Computed values

Formula  Space group  Functional  Remark  Result  observed
Fe4 O7 Sr1  #163  HSE06 hybrid DFT  -  calculated least direct gap 3.41 eV  -
As2 Cd2 Mg1  #142  HSE06 hybrid DFT  -  calculated least direct gap 0.71 eV  -
delafossite copper tantalum nitride  -  HSE06 hybrid DFT  -  calculated least direct gap 1.75 eV  -
LiNbO2  R3m  HSE06 hybrid DFT  -  calculated least direct gap 2.45 eV; calculated band gap with spin-orbit coupling 2.39 eV  -
GeSe2 (germanium(IV) selenide)  #88  HSE06+D3  -  calculated least direct gap 2.65 eV; calculated band gap with spin-orbit coupling 2.40 eV; density 4.69 g/cm³; energy above competing phases 31 meV/atom  GeSe2 (P21/c): band gap = 2.5 eV (crystalline); GeSe2 (amorphous): optical gap = 2.25 eV, density = 4.22 g/cm³
Li2 O9 Ti4  #158  HSE06 hybrid DFT  -  calculated least direct gap 4.68 eV; density 3.92 g/cm³; energy above competing phases 22 meV/atom  -
Ca2 Ge1 Pb1 Te4  #65  HSE06 hybrid DFT  -  calculated least direct gap 1.20 eV  -
CuAuSiTe3  Cc  HSE06 hybrid DFT  -  calculated least direct gap 0.52 eV  -
Hg1 Sb8 Zn3  #4  HSE06 hybrid DFT  -  calculated least direct gap 1.02 eV  -
MgMnO2  R-3m  r2SCAN+U  -  calculated least direct gap 2.75 eV  -
K1 O5 Ta1 Ti1  #62  HSE06 hybrid DFT  -  calculated least direct gap 4.91 eV; density 5.09 g/cm³; energy above competing phases 5 meV/atom  -
Ca1 Co2 O4  #10  HSE06 hybrid DFT  -  calculated least direct gap 3.96 eV  -
Bi8 F6 Si1  #107  HSE06 hybrid DFT  -  calculated least direct gap 0.51 eV  -
baddeleyite-type tantalum oxide nitride  -  HSE06 hybrid DFT  -  calculated least direct gap 3.37 eV  smallest direct gap = 2.67 eV (powder, optical)
Ge3 S2 Se1  #156  HSE06 hybrid DFT  -  calculated least direct gap 0.96 eV  -
As6 Cs2 Si3 Sn1  #15  HSE06 hybrid DFT  -  calculated least direct gap 1.36 eV  -
At6 Li3 Sc1  #12  HSE06 hybrid DFT  -  calculated least direct gap 2.88 eV  -
PdSi4O9N2  P-1  HSE06 hybrid DFT  -  calculated least direct gap 3.72 eV  -
Ba2 Hf1 La2 Mg3 Nd2 O18 Ta2  #14  HSE06 hybrid DFT  4f levels left out  calculated least direct gap 5.81 eV  -
ZnGa2SnN4  Pc  HSE06 hybrid DFT  -  calculated least direct gap 2.14 eV  -
PbCO3 (lead(II) carbonate)  #155  HSE06 hybrid DFT  -  calculated least direct gap 5.09 eV  PbCO3 (Pnma): band gap = 4.4 eV
PbGeO3 (lead metagermanate)  #148  HSE06 hybrid DFT  -  calculated least direct gap 4.33 eV  -
foordite (tin niobate)  -  HSE06 hybrid DFT  -  calculated least direct gap 2.61 eV; calculated band gap with spin-orbit coupling 2.48 eV  optical gap = 2.3 eV (powder, diffuse reflectance)
Ga1 Rb1 Si7 Te12  #1  HSE06 hybrid DFT  -  calculated least direct gap 2.48 eV; calculated band gap with spin-orbit coupling 2.43 eV; density 3.24 g/cm³; energy above competing phases 28 meV/atom  -